Q: What does HSE06 give for a neutral Se-on-Pb antisite (site 1 of 2) in Pb6Se5Te [C2/m] (36-atom cell)?
A: The computed widest gap near the Fermi level is 0.414 eV and the computed gap between filled and empty levels is 0.000 eV.

Task: estimate the r2SCAN+rVV10 result for Tl2CrF6 [P-3m1].
Answer: density of states within about 0.2 eV of the Fermi level 0.518 states/eV per atom, spin polarisation near the Fermi level 100 % and largest spin moment on one atom 1.870 μB

Q: What does PBEsol give for HfV5 [P2/m]?
A: The computed band gap is 0.0 eV.

Task: estimate the HISS result for the (100) surface of Rb2NaMnF6 [I4/mmm] (8.8 Å film).
Answer: net moment 0.4 μB/atom

Task: estimate the SG4 result for a thin (11-20)-oriented layer of tungsten hemicarbide (W2C) (~10 Å thick).
Answer: computed band gap 0.0 eV

Task: estimate the r2SCAN+D3(BJ)-ATM result for KGaPo2 [I4/mcm].
Answer: volume 34 Å³/atom

Task: estimate the PBEsol result for fluorine incorporated on the oxygen sublattice (next to 1 Si) in HfTi2SiO8 [P2] (1 in every 16 substituted).
Answer: computed widest gap near the Fermi level 2.797 eV and computed gap between filled and empty levels 0.000 eV

Q: What does PBEsol give for In substituting for Hg (next to 1 S, 1 Se and 2 Te) in Hg4SSe2Te [P1] (1 in 16)?
A: The computed gap between filled and empty levels is 0.000 eV.

Q: What does PBEsol give for europium incorporated on the potassium sublattice in potassium metaniobate (KNbO3) [P4mm] (1 in every 6 substituted)?
A: The computed widest gap near the Fermi level is 1.703 eV and the computed gap between filled and empty levels is 0.000 eV.

Task: estimate the r2SCAN result for TaNiSi [P-62m].
Answer: density of states within about 0.2 eV of the Fermi level 0.692 states/eV per atom

Q: What does r2SCAN+rVV10 give for MgHgBeS3(11-20) [P3m1] (3.9 Å thick film)?
A: The ionization energy is 6.2 eV.

Task: estimate the r2SCAN result for Cd substituting for Ca in BaCaFe2O6 [P4/mmm] (1 in 4).
Answer: density of states within about 0.4 eV of the Fermi level 0.171 states/eV per atom, spin polarisation near the Fermi level 18.32 %, net spin moment of the cell 31.56 μB and largest spin moment on one atom 3.277 μB

Task: estimate the PBEsol result for a neutral missing tellurium atom (site 5 of 6) in a sheet of Bi5SbSe3Te6 (supercell size: 30 atoms) (remark: doubtful).
Answer: ionization energy 4.7 eV

Q: What does r2SCAN give for a thin (110)-oriented layer of PtPdTe4 (≈12-Å-thick layer, indices in the ordered crystal's lattice basis)?
A: The density of states within about 0.2 eV of the Fermi level is 0.459 states/eV per atom.

Q: What does r2SCAN give for the (010) surface of Mg2C3 [C2/m] (14.0 Å film)?
A: The surface energy is 0.8 J/m2.

Task: estimate the PBEsol result for a (0001) film of Mn2Ga2Si (about 10 Å thick (on the ordered crystal's own axes)).
Answer: density of states within about 0.2 eV of the Fermi level 0.567 states/eV per atom, spin polarisation near the Fermi level 7.39 % and largest spin moment on one atom 2.790 μB

Task: estimate the SevenNet-l3i5 (machine-learned potential) result for iridium incorporated on the ruthenium sublattice (next to 4 Al, 6 Ru and 4 Ta) in TaRu5Al4 [P4/mmm] (1 in every 20 substituted).
Answer: substitution energy -0.4 eV

Q: What does PBEsol give for a neutral niobium antisite on the tantalum site (site 1 of 2) in Ta2NbWSi8 [P2/m] (supercell size: 24 atoms)?
A: The density of states within about 0.4 eV of the Fermi level is 0.266 states/eV per atom.

As measured, CuGeO3 (Pmma) has an optical gap of 3.5 eV (roughly, at an unstated temperature, from the absorption edge).
Q: What does r2SCAN+rVV10 give for orthorhombic copper metagermanate (remark: not the ground state)?
A: The computed widest gap near the Fermi level is 1.021 eV and the computed gap between filled and empty levels is 1.021 eV.

Task: estimate the r2SCAN result for PdAu3In3Sn3(11-20) [P3m1] (8.9 Å thick film).
Answer: mean distance to the nearest neighbour 2.747 Å, distance between the film's outermost nuclei 7.041 Å and shortest distance between two atoms 2.632 Å

Task: estimate the HSE06 result for HfZrN2 [Pmmn].
Answer: density of states within about 0.4 eV of the Fermi level 0.201 states/eV per atom

Q: What does HSE06 give for a neutral iridium antisite on the tin site in Sr3Ir4Sn4 [I-42m] (supercell size: 33 atoms)?
A: The density of states within about 0.4 eV of the Fermi level is 0.361 states/eV per atom.

Task: estimate the PBEsol result for Zn substituting for Pd (next to 2 Pd, 6 Ru and 4 Ta) in Ta2Ru3Pd3 [Pmmm] (1 in 12).
Answer: density of states within about 0.4 eV of the Fermi level 0.707 states/eV per atom

Q: What does optB88-vdW give for ZrPt7Si2(100) [I4/mmm] (7.9 Å thick film)?
A: The work function is 5.2 eV.